- Al$_{4}$AsSe$_{3}$ (space group I4/mmm, tetragonal): DFT-LDA computed bandgap 0.00 eV
- Te$_{4}$As$_{3}$PI$_{4}$ (space group P3m1, trigonal), +1.6% uniaxial strain parallel to [1$\bar{1}$00]: r²SCAN+D3(BJ) atomic volume 31.6 Å³ per atom
- BaSrZn$_{4}$In$_{2}$Ga$_{2}$ (space group Amm2, orthorhombic): HISS atomic volume 23.3 Å³ per atom
- TaRu3B (space group Pm-3m): SevenNet-0 (machine-learned potential) (remark: without LO-TO splitting) highest optical phonon frequency at Γ 514 cm-1
- CdAl$_{4}$As$_{4}$S (space group R3m, rhombohedral), biaxially strained by +0.75% in the (0001) plane: GGA-PBEsol strain energy per atom 1.098 meV per atom, avg. in-plane stress (+ = tension) 1.060 GPa
- MgHg$_{2}$Zn$_{2}$O$_{5}$ (space group R3m, rhombohedral): HSE m$_{e}$* 0.17 m₀
- NbTiPtSe$_{6}$ (space group P3m1, trigonal): DFT-LDA (remark: doubtful: it includes the strain energy of another functional's geometry) ΔE$_{f}$ -0.77 eV atom⁻¹
- W$_{2}$Ir$_{3}$Zn (space group P4/mmm, tetragonal): GGA-PBEsol ΔE$_{f}$ -0.30 eV atom⁻¹
- RbScO2 (space group P63/mmc), at 1.5 GPa: r²SCAN+D3(BJ)-ATM atomic volume 14.3 Å³ per atom [expt.: RbScO2 (P63/mmc) at ambient pressure: volume = 14.63 Å³/atom (diffraction)]
- In$_{4}$AlGaN$_{6}$ (space group Pm, monoclinic): SevenNet-0 (machine-learned potential) bulk modulus B$_{0}$ 135 GPa
- TlGeI3 (space group R-3): GGA-PBEsol mass density 5.528 g/cm^3, average nearest-neighbor distance ⟨d$_{NN}$⟩ 3.038 angstrom, a-axis length 7.662 angstrom, unit-cell edge length c 23.32 angstrom, average distance from the Ge site to its 6 nearest neighbors 2.982 angstrom
- RhScAl$_{2}$S$_{6}$ (space group R$\bar{3}$, rhombohedral): GGA-PBEsol bulk modulus B$_{0}$ 81 GPa
- Ag$_{8}$TeF$_{6}$ (space group R$\bar{3}$, rhombohedral): GGA-PBEsol electronic density of states near the Fermi level (within about 0.4 eV) 0.154 states/eV per atom, isotropic shear modulus μ (Hill approximation) 12.56 GPa, E$_{Hill}$ 35.08 GPa, elastic constant C$_{11}$ 60.99 GPa, elastic constant C$_{12}$ 41.39 GPa, elastic constant C$_{13}$ 67.87 GPa
- ReMo$_{3}$Se$_{8}$ (space group P$\bar{6}$m2, hexagonal): r²SCAN+D3(BJ) mass density 7.494 g/cm^3, average nearest-neighbor distance ⟨d$_{NN}$⟩ 2.521 angstrom, a-axis length 3.312 angstrom, unit-cell edge length c 25.80 angstrom, average distance from the Re site to its 6 nearest neighbors 2.502 angstrom
- PtSiP$_{2}$ (space group P$\bar{4}$m2, tetragonal): HSE computed bandgap 0.00 eV
- Y$_{2}$B (space group R$\bar{3}$m, rhombohedral), constrained to the Y$_{2}$C lattice: HSE computed bandgap 0.00 eV
- SnGeBi$_{2}$Se$_{5}$ (space group R3m, rhombohedral): DFT-LDA (remark: without LO-TO splitting) highest optical phonon frequency at Γ 200 cm-1
- Mg$_{3}$Ru (space group P6$_{3}$/mmc, hexagonal): GGA-PBEsol atomic volume 17.2 Å³ per atom
- CaPdAu$_{4}$ (space group F$\bar{4}$3m, cubic): OFR2 atomic volume 18.9 Å³ per atom
- Cs$_{2}$K$_{2}$ZnSb$_{2}$ (space group R$\bar{3}$m, rhombohedral): SevenNet-0 (machine-learned potential) atomic volume 50.3 Å³ per atom
- Ca2CuO3 (space group Immm), +2% biaxial strain in the (100) plane, other dimensions held: HSE electronic density of states near the Fermi level (within about 0.2 eV) 0.090 states/eV per atom, strain energy per atom 11.40 meV per atom, avg. in-plane stress (+ = tension) 6.965 GPa
- NaMoCl$_{6}$ (space group R$\bar{3}$, rhombohedral), +1% uniaxial strain parallel to [0001]: r²SCAN atomic volume 25.6 Å³ per atom
- Li$_{2}$ThSnSe$_{4}$ (space group P2/m, monoclinic): PET-OMat-S+D3(BJ) (machine-learned potential) (remark: without LO-TO splitting) highest optical phonon frequency at Γ 264 cm-1
- BiSbGeO$_{5}$ (space group Cm, monoclinic), +2.4% uniaxial strain parallel to [001]: HSE computed bandgap 3.42 eV